DFT results

[PET-MAD-S 1.6+D3(BJ) (machine-learned potential)] YScN2 [C2/m]: E_form = -2.13 eV atom⁻¹
[PBEsol] cubic CdMgSc₆C₂ [Fm3̄m], (001) in-plane biaxial strain of -1.5%: mass density = 3.877 g cm⁻³, average nearest-neighbor distance = 2.435 Å, d_min(C–first shell) = 2.236 Å, maximum distance from C to its first-shell neighbors = 2.306 Å, out-of-plane strain normal to (001) = 1.573 %
[PBEsol] tetragonal TiSnPbSrO₆ [I4̄]: calculated band gap = 2.73 eV
[PBE] cubic PbCl₂ [Fm3̄m], under uniaxial strain of +1.5% in the [110] direction: calculated band gap = 3.37 eV [measured: PbCl2 (Pnma): band gap 4.86 eV (probably a direct gap, at an unstated temperature, from optical spectra, on microcrystals embedded in NaCl)]
[PET-OMAD-S (machine-learned potential)] In [I4/mmm], +3% biaxial strain in the (001) plane, other dimensions held (remark: doubtful): elastic strain energy = 10.96 meV per atom, mean in-plane stress (negative in compression) = 2.167 GPa
[PBE] trigonal Si₃Ge₂Sn [P3m1]: mean atomic volume = 23.9 Å^3/atom
[LDA] VMn2 [P63/mmc] (remark: doubtful: it includes the strain energy of another functional's geometry): E_form = -0.15 eV atom⁻¹
[PBEsol] Mo₂SeTe₃, atomically thin sheet, uniaxial strain of -0.5% in the sheet plane, transverse to the shortest primitive vector (remark: doubtful): E_vac − E_VBM = 4.87 eV